Calculated properties

crystal & symmetry & theory & atomic volume [A^3/atom] & lab value \\
\hline
Bi8Se9 & R-3m & r2SCAN+D4 & 30.1 & - \\
Zr10N8H & P-1 & r2SCAN meta-GGA & 12.7 & - \\
fcc La & Fm-3m & r2SCAN meta-GGA & 36.9 & volume 37.03 Å³/atom (diffraction) \\
Sr5Si3 & I4/mcm & r2SCAN meta-GGA & 32.3 & volume 32.17 Å³/atom (298 K, diffraction) \\